First-principles data

PBE+U predicts that Eu4IrCd (F-43m) has a volume of 32.7 Å³ per atom. PBEsol predicts that Li2BiNbO6 (Amm2) (+3% strain along [010], no Poisson relaxation) has a calculated band gap of 0.17 eV. PBE+D3(BJ) predicts that ZrTiSe2S2 (P3m1) ((0001)-plane biaxial strain: +1%) has a volume of 21.4 Å³ per atom. PBE predicts that NbCu2 (P6422) has a formation energy of 0.21 eV per atom. PET-OMAD-S (machine-learned potential) gives PdCuNiSn (F-43m) (at 2.5 GPa) a volume of 13.9 Å³ per atom. HSE06 gives Ga3Al3As5Sb (P3m1) (biaxially strained by +2% in the (0001) plane, cell otherwise fixed) a calculated smallest direct gap of 0.522 eV. PBEsol predicts that TlPbClI2 (P4/mmm) (at 3 GPa) has a change in volume of -10.55 %. PBEsol gives Co5N8 (F-43m) (constrained to the Co5O8 lattice) a density of states within about 0.4 eV of the Fermi level of 0.631 states/eV per atom, a spin polarisation near the Fermi level of 1.29 % and a largest spin moment on one atom of 0.189 μB. LDA predicts that TiGe3C4 (P3m1) has a formation energy of 0.30 eV per atom. r²SCAN predicts that CoCu3Al8 (C2) has a density of states within about 0.4 eV of the Fermi level of 0.365 states/eV per atom. MACE-MPA-0+D3(BJ) (machine-learned potential) predicts that Ca2SnPbO6 (Fm-3m) (remark: without LO-TO splitting) has a highest zone-center phonon of 818 cm⁻¹. When CuGaSe2 (I-42d) is measured, the volume is 21.76 Å³/atom (293 K, diffraction). WC predicts that chalcopyrite copper gallium diselenide has a volume of 21.7 Å³ per atom. optB88-vdW gives pre-perovskite PbTiO3 (I4/m) (-1% uniaxial strain along [110]) an electron effective mass of 1.05 electron masses. PET-OMat-S (machine-learned potential) gives Pd4C (Pm-3m) a formation energy of 0.22 eV per atom. PBEsol gives Pb2MgSe2Te (P-3m1) (ε_[0001] = +2.4%, uniaxial) a lattice constant a of 4.200 Å, a lattice constant c of 10.79 Å, a density of 7.294 g/cm³, a mean distance to the nearest neighbour of 2.967 Å, a shortest distance from Pb to its first shell of neighbours of 3.074 Å and a longest distance from Pb to its first shell of neighbours of 3.180 Å. PBEsol gives hafnium oxysulfide (HfOS) (P213) a Poisson's ratio (Hill average) of 0.323, a longitudinal speed of sound in a polycrystal of 5.297 km/s, a transverse speed of sound in a polycrystal of 2.706 km/s and an elastic Debye temperature of 367.1 K. r²SCAN predicts that TiMo2NbO8 (C2/m) (remark: not the ground state) has a magnetic moment of 0.36 μB per atom. r²SCAN predicts that Pb2SSe (R-3m) (biaxially strained by +1.5% in the (0001) plane, cell otherwise fixed) (remark: without LO-TO splitting) has a highest zone-center phonon of 183 cm⁻¹. Experiment gives unstrained SiC (4H, P63mc) a hole mass of 1 m_e (density-of-states). GFN1-xTB (tight binding) predicts that 10H-SiC (P3m1) (+3.6% uniaxial strain along [1-100]) has a hole mass (harmonic mean over directions) of 1.014 m_e, an energy relative to the unstrained cell of 15.53 meV/atom and a uniaxial stress, positive in tension of 12.19 GPa. Experimentally, GeBi2Te4 (R-3m) has a formation enthalpy of -149.8 kJ/mol (powder, 298 K, EMF of concentration cells). AM05 gives GeBi2Te4 (I-4m2) (remark: doubtful: it includes the strain energy of another functional's geometry) a formation energy of -0.04 eV per atom. LDA gives Ge2Sc2O5 (P-3m1) a formation energy of -2.41 eV per atom. PET-OMat-S (machine-learned potential) gives lanthanum oxide (La2O3) (P-3m1) (constrained to the Y2O3 lattice) a shear modulus (Hill average) of 62.84 GPa, a Young's modulus (Hill average) of 173.3 GPa, an elastic constant C11 of 370.4 GPa, an elastic constant C12 of 275.9 GPa, an elastic constant C13 of 198.0 GPa and an elastic constant C33 of 226.8 GPa. Experimentally, SrZrO3 (Pnma) has a volume of 13.79 Å³/atom (diffraction). rigid-ion Morse (force field) predicts that SrZrO3 (P4/mbm) has a volume of 14.1 Å³ per atom. LDA predicts that MoVS4 (P-6m2) (under an applied pressure of 2 GPa) has a calculated band gap of 0.00 eV. PBE gives Lu4Ni13C4 (Cmmm) a volume of 12.5 Å³ per atom. In experiments on unstrained HfO2 (monoclinic, P21/c), the smallest direct gap is 5.61 eV (powder, 300 K, diffuse reflectance). HSE06@PBE gives baddeleyite-type hafnium oxide (biaxially strained by +1.5% in the (001) plane, cell otherwise fixed) a calculated smallest direct gap of 5.936 eV. Experiment gives TiO2 (I41/amd) a highest zone-centre phonon of 639 cm⁻¹ (anatase, powder, Raman). PBEsol gives anatase TiO2 (I41/amd) (remark: without LO-TO splitting) a highest zone-center phonon of 621 cm⁻¹. Experimentally, NiSi2 (Fm-3m) has a formation enthalpy of -86.5 kJ/mol (298 K). r²SCAN gives nickel disilicide (NiSi2) (Fm-3m) a formation energy of -0.34 eV per atom. CHGNet 0.3.0 (machine-learned potential) predicts that CsCl-type ZrCu ((001)-plane biaxial strain: +0.75%) has an energy relative to the unstrained cell of 0.401 meV/atom and a mean in-plane stress, positive in tension of 0.494 GPa. SevenNet-0 (machine-learned potential) gives L12 Pd3Fe (Pm-3m) a volume of 14.8 Å³ per atom. PBEsol gives MgCdZn2S4 (P3m1) ((0001)-plane biaxial strain: +0.5%) a volume of 21.5 Å³ per atom. mBJ gives CaZnMnO4 (I4mm) a largest spin moment on one atom of 2.560 μB.